Computed values

| Formula | Space group | System | observed | Theory | Remark | Total magnetic moment per atom [Bohr magnetons per atom] |
|---|---|---|---|---|---|---|
| cubic GdRuSi₃ | Pm-3m, No. 221 | - | - | PBE+U | - | 0.47 |
| CdI2-type FeCl₂ | - | -2% biaxial strain in the (0001) plane | unstrained FeCl2 (R-3m): saturation moment per atom 1.467 μB (single crystal, in a saturating field, 4.2 K, saturation magnetisation above the metamagnetic transition) | LDA | - | 1.33 |
| CsCl-type VFe | - | - | saturation moment per atom 0.49 μB (CuZn type, 0 K, ordered state) | PBE | - | 0.40 |
| Cr2OSeBr2 | Pmm2 | - | - | PBEsol | - | 1.00 |
| orthorhombic RbFeHfF₇ | Cmcm, No. 63 | - | - | r2SCAN | - | 0.40 |
| tetragonal Cd₄Mn₇CoO₁₆ | P-4m2, No. 115 | - | - | PBE+U | - | 1.07 |
| NiAs-type FeS | P63/mmc | on the lattice of FeSe | - | SCAN | - | 1.78 |
| orthorhombic VFe₆Co₅ | Cmmm, No. 65 | +6.75% shear strain between [100] and [010] | - | PBE | doubtful | 1.91 |
| triclinic Li₃AgV₂F₁₂ | P1, No. 1 | - | - | PBE+U | - | 0.11 |
| hexagonal V₂FeZn₃ | P6₃/mmc, No. 194 | - | - | PBE | - | 0.00 |
| monoclinic MoV₃Se₈ | C2/m, No. 12 | - | - | rev-vdW-DF2 | - | 0.37 |
| monoclinic Fe₇Co₅Ni₂ | P2/m, No. 10 | - | - | WC | - | 2.05 |